monoclinic NbPt3SSe7 [Pm, No. 6] / PBE+D3(BJ) / density ρ: 8.575 g/cc / ⟨d_NN⟩: 2.494 angstrom / lattice parameter a: 6.268 angstrom / unit cell dimension b: 3.640 angstrom / c: 10.72 angstrom / cell angle beta (conventional cell): 91.04 °
monoclinic ordered InGa0.5Al0.5Se3 [Cm, No. 8] / PBEsol / ΔH_f: -0.56 eV/atom
monoclinic Fe2Co2Pd3Ni [P2/m, No. 10], -1.6% equibiaxial strain in (001) / EAM (force field) / strain energy: 6.645 meV per atom / mean in-plane stress σ_∥ (positive = tensile): -5.372 GPa
CoCl2, sheet / RPBE / lowest zone-centre optic mode frequency (negative when imaginary): 139.8 cm-1
tetragonal Pb2OS [P-4m2, No. 115] / HSE06@PBE / calculated E_gap: 0.91 eV
rutile titanium(IV) oxide, +2.4% equibiaxial strain in (001) / GFN1-xTB (tight binding) / V/N: 9.6 Å³/atom [expt.: unstrained TiO2 (P42/mnm): volume 10.41 Å³/atom (diffraction)]
rhombohedral ordered AlP0.5Sb0.5 [R-3m, No. 166] / PBEsol / ΔH_f: -0.17 eV/atom
Li2VNbO6 [R-3], on the lattice of Li2TaNbO6 / LDA / calculated E_gap: 1.18 eV
orthorhombic FePt2Ni [Cmmm, No. 65] / PBEsol / V/N: 13.1 Å³/atom
CaSn2CdO4 [Pm] / LDA (remark: doubtful) / average electron effective mass: 0.53 mₑ
rhombohedral ordered Hf0.5Ti0.5C [R-3m, No. 166], -0.75% equibiaxial strain in (0001) / PET-OMat-S (machine-learned potential) / strain energy: 1.939 meV per atom / mean in-plane stress σ_∥ (positive = tensile): -3.666 GPa
B2 FeRh [Pm-3m] / r2SCAN / c12: 174.8 GPa / c44: 100.5 GPa / largest atomic spin magnetic moment: 3.361 μB / Hill-averaged Poisson ratio: 0.329 / polycrystalline P-wave velocity: 5.777 km/s / isotropic aggregate V_S: 2.915 km/s [expt.: ordered moment 3.2 μB (CsCl type, for Fe, ferromagnetic phase, neutron diffraction)]
trigonal Ga3PAsSb [P3m1, No. 156] / r2SCAN (remark: without LO-TO splitting) / top zone-centre optical mode: 355 cm-1
CuAu-ordered Ga0.5Al0.5As [P-4m2, No. 115], uniaxial strain ε = +2% along [001] / GFN1-xTB (tight binding) / V/N: 22.9 Å³/atom
monoclinic MoIrGe2 [P21, No. 4], -2.4% equibiaxial strain in (001) / PBEsol / mean density of states in a window of roughly ±0.2 eV centred on E_F: 0.611 states/eV per atom / strain energy: 10.07 meV per atom / mean in-plane stress σ_∥ (positive = tensile): -4.979 GPa
orthorhombic ditantalum pentoxide (Ta2O5) [Cmmm, No. 65], uniaxial strain ε = -1.5% along [010] / SevenNet-0 (machine-learned potential) / strain energy: 2.549 meV per atom / uniaxial normal stress (compression negative): -3.957 GPa
Ge5Si3 [P3m1] / PBEsol / V/N: 21.8 Å³/atom
HfMoN2 [P-6m2] / PBE / V/N: 10.9 Å³/atom
SnGeO4 [Cmmm], +2% biaxial strain in the (001) plane, other dimensions held / GLLB-SC / calculated E_gap: 2.42 eV
α-tungsten diphosphide, uniaxial strain ε = -1.6% along [010] / rev-vdW-DF2 / V/N: 14.6 Å³/atom [expt.: unstrained WP2 (C2/m): volume 14.60 Å³/atom (diffraction)]
orthorhombic TaNbO5 [Pmn21, No. 31], under uniaxial strain of +1% in the [010] direction, other dimensions fixed / LDA / strain energy: 1.411 meV per atom / uniaxial normal stress (compression negative): 3.677 GPa
rhombohedral ZnGeSe2 [R-3m, No. 166] / LDA / ΔH_f: -0.31 eV/atom
tetragonal Be3MgO4 [I-42m, No. 121], -1.5% equibiaxial strain in (100) / MACE-MPA-0 (machine-learned potential) / strain energy: 2.917 meV per atom / mean in-plane stress σ_∥ (positive = tensile): -3.865 GPa
monoclinic GeSi2N4 [P21/m, No. 11] / LDA / V/N: 10.9 Å³/atom